{"formula": "Cu₂Ni", "sg": "No. 225", "xc": "PBEsol", "E_f [eV/atom]": 0.50}
{"formula": "BAlAsSb", "sg": "Pm", "xc": "SevenNet-0 (machine-learned potential)", "E_f [eV/atom]": 0.09}
{"formula": "NbBiLi₂O₆", "sg": "No. 148", "case": "at p = 2 GPa", "xc": "PBE", "electron effective mass m* [m_0]": 0.72}
{"formula": "ZnMnTe₂", "sg": "No. 166", "xc": "HSE06", "computed bandgap energy [eV]": 0.00, "experiment": "ZnMnTe2 (alloy, F-43m): optical gap = 2.0 eV (UV-vis-NIR absorption edge)"}
{"formula": "AlGa₂InAs₄", "sg": "No. 6", "xc": "r²SCAN", "computed bandgap energy [eV]": 1.04}
{"formula": "NbTi₂N₃", "sg": "No. 164", "xc": "PBE", "remark": "doubtful: it includes the strain energy of another functional's geometry", "E_f [eV/atom]": -1.48}
{"formula": "gamma-titanium monohydride", "sg": "No. 131", "case": "+3% isotropic strain within the (001) plane", "xc": "PBE", "unit cell dimension a [Å]": 3.037, "length of lattice vector c [Å]": 4.469, "ρ_calc [g/cc]": 3.938, "mean nearest-neighbour distance [Å]": 1.885, "minimum first-shell distance around Ti [Å]": 1.885, "largest Ti–ligand distance in the first coordination shell [Å]": 1.885}
{"formula": "BeSbSe₃", "sg": "No. 148", "xc": "PET-OMAD-S+D3(BJ) (machine-learned potential)", "remark": "without LO-TO splitting", "highest-frequency Γ mode without LO–TO splitting [cm-1]": 287}
{"formula": "As4P3Cl3", "sg": "Pc", "xc": "PBE+D3", "hole effective mass (harmonic mean over directions) [m_0]": 1.258}
{"formula": "Pb₂OS", "sg": "No. 115", "xc": "LDA", "remark": "doubtful: the gap is so narrow that the bands may be crossed or inverted", "computed bandgap energy [eV]": 0.10}
{"formula": "Mg₂AsI", "sg": "No. 160", "case": "-1.5% uniaxial strain parallel to [112̄0]", "xc": "MACE-MPA-0 (machine-learned potential)", "energy difference ΔE with respect to the unstrained lattice [meV atom⁻¹]": 0.946, "σ (uniaxial, tension positive) [GPa]": -0.626}
{"formula": "AgCsCl₂", "sg": "No. 164", "xc": "PW91", "computed bandgap energy [eV]": 2.73, "experiment": "AgCsCl2 (Cmcm): optical gap = 4.38 eV (powder, indirect, microcrystals grown with NaCl additive (Na/Ag = 0.5), Tauc plot)"}
{"formula": "ZnTe", "sg": "F-43m", "case": "-4.5% uniaxial strain along [110]", "xc": "r²SCAN", "computed bandgap energy [eV]": 1.60, "experiment": "unstrained ZnTe (F-43m): band gap = 2.39 eV (2 K)"}
{"formula": "MnSn", "sg": "P213", "xc": "LDA", "computed bandgap energy [eV]": 0.00}
{"formula": "D022 niobium trialuminide", "xc": "vdW-DF-cx", "V/N [Å³/atom]": 15.9}
{"formula": "SnHfS₂Se₂", "case": "atomically thin sheet", "xc": "HSE06", "electron affinity (EA) [eV]": 6.22}